| Formula | Space group | Case | observed | Functional | Remark | Highest zone-center phonon [cm-1] |
|---|---|---|---|---|---|---|
| CdIn2SnO6 | R3 | +3% uniaxial strain along [1-100], other dimensions held | - | r2SCAN meta-GGA | without LO-TO splitting | 595 |
| Ge3O4 | P21/c | +1.5% uniaxial strain along [001] | - | r2SCAN+rVV10 | without LO-TO splitting | 788 |
| Ag2BC2 | I4/mmm | on the lattice of Mg2BC2 | - | r2SCAN meta-GGA | without LO-TO splitting | 1577 |
| SnGeSe4 | C2 | -1% uniaxial strain along [100] | - | DFT (PBEsol) | without LO-TO splitting | 277 |
| Ba2Zn2PSbF2 | P4mm | - | - | PET-MAD-S 1.6 (machine-learned potential) | without LO-TO splitting | 291 |
| InGaAlN3 | P3m1 | -1% biaxial strain in the (11-20) plane | - | r2SCAN meta-GGA | without LO-TO splitting | 780 |
| Nb3Au | Pm-3n | +3% biaxial strain in the (111) plane | - | DFT (PBEsol) | without LO-TO splitting | 232 |
| ScSn2TaO6 | Amm2 | - | - | r2SCAN meta-GGA | without LO-TO splitting | 745 |
| InAlB2P4 | Pm | - | - | r2SCAN meta-GGA | without LO-TO splitting | 725 |
| NaSr2O6I | R-3 | - | NaSr2O6I (P21/c): highest zone-centre phonon = 722 cm⁻¹ (powder, Raman) | DFT (PBEsol) | without LO-TO splitting | 712 |
| AuBr | Cmme | - | - | rev-vdW-DF2 | without LO-TO splitting | 226 |
| RbSr2TaO5 | Immm | - | - | SevenNet-l3i5 (machine-learned potential) | without LO-TO splitting | 673 |
| KAgC2 | P42/mmc | - | KAgC2 (P4/mmm): highest zone-centre phonon = 1963 cm⁻¹ (Raman) | HSE06 hybrid DFT | without LO-TO splitting | 2071 |
| Bi3InO | Pm-3m | - | - | DFT-LDA | without LO-TO splitting | 119 |
| YbWO4 | Cmmm | - | - | PET-OMat-S (machine-learned potential) | without LO-TO splitting | 785 |
| B8 BaO | - | -2% biaxial strain in the (11-20) plane | unstrained BaO (Fm-3m): highest zone-centre phonon = 146 cm⁻¹ (infrared TO mode) | rigid-ion Morse (force field) | without LO-TO splitting | 480 |
| Cd6S5Se | C222 | - | - | Stillinger-Weber (force field) | without LO-TO splitting | 378 |
| Sr2Li2AsPO8 | Amm2 | - | - | MACE-MPA-0 (machine-learned potential) | without LO-TO splitting | 1002 |
| CaGa2SiN4 | I-42m | at 12 GPa | - | DFT (PBEsol) | without LO-TO splitting | 902 |
| Ba2PtSe | R-3m | - | - | DFT (PBEsol) | without LO-TO splitting | 124 |
| Au2Ag2Al | I4/mmm | - | - | PET-MAD-S 1.6 (machine-learned potential) | without LO-TO splitting | 259 |
| Pt4Si | I4/m | - | - | r2SCAN meta-GGA | without LO-TO splitting | 344 |
| Nb2TiSiC4 | P3m1 | - | - | r2SCAN meta-GGA | without LO-TO splitting | 733 |
| Ag3PS2Te2 | C2 | - | - | r2SCAN meta-GGA | without LO-TO splitting | 500 |